First-principles data

crystal	symmetry	case	theory	remark	result	measured
Hf3S	P6_322	-	r2SCAN	-	calculated band gap 0.0 eV	-
Pd5ZnAl2	Cmmm	-	r²SCAN+rVV10	-	calculated band gap 0.0 eV	-
Mg4P2BrCl	I-4	-	MACE-MPA-0 (machine-learned potential)	-	elastic constant C44 11.94 GPa; Poisson's ratio (Hill average) 0.390	-
Zr9Pd11	I4/m	at 4 GPa	r²SCAN+rVV10	-	calculated band gap 0.0 eV	-
NbMoW2Ru4Co8	I4mm	at 2.5 GPa	PBEsol	-	density of states within about 0.4 eV of the Fermi level 0.883 states/eV per atom	-
Mn2Fe5Ni3	P2/m	-	rev-vdW-DF2	doubtful: it includes the strain energy of another functional's geometry	formation energy 0.0 eV per atom	-
Ba2Sc2Sn2O	I4/mmm	-	r2SCAN	-	volume 28 Å³ per atom	-
CO2	R-3c	-	r²SCAN+rVV10	-	electron effective mass 0.70 electron masses	-
CaLa2SnO6	R-3	-	SCAN	-	electron effective mass 0.62 electron masses	-
Hf2InC MAX phase	P63/mmc	-	PBEsol	-	calculated band gap 0.0 eV	band gap 0 eV (211 MAX phase, a metal, no gap)
Ca2SnTe3	P-3m1	-	PBEsol	-	volume 31 Å³ per atom	-
GaNbO4	C2/m	-	PET-OMat-S (machine-learned potential)	-	volume 13 Å³ per atom	GaNbO4 (C2): volume 12.59 Å³/atom (diffraction)
FeCo2Ir2ZnGa2	Fmm2	-	r2SCAN	-	density 12.46 g/cm³; mean distance to the nearest neighbour 2.495 Å; lattice constant a 8.326 Å; lattice constant b 8.338 Å; lattice constant c 11.72 Å	-
InGa4P2N2Sb	Cm	-	BLYP	-	calculated band gap 0.0 eV	-
Ba2BiTaO6	Pmm2	-	WC	-	calculated smallest direct gap 2.270 eV	Ba2BiTaO6 (R-3): band gap 3.2 eV (film, 40 nm, optical absorption)
Pb4SSeTe2	Fmmm	-	GFN1-xTB (tight binding)	-	shear modulus (Hill average) 47.78 GPa; Young's modulus (Hill average) 123.5 GPa; highest zone-centre vibration of the computed cell 247.9 cm⁻¹; energy relative to the Pmmm order -75.42 meV/atom; Poisson's ratio (Hill average) 0.292; longitudinal speed of sound in a polycrystal 4.226 km/s	-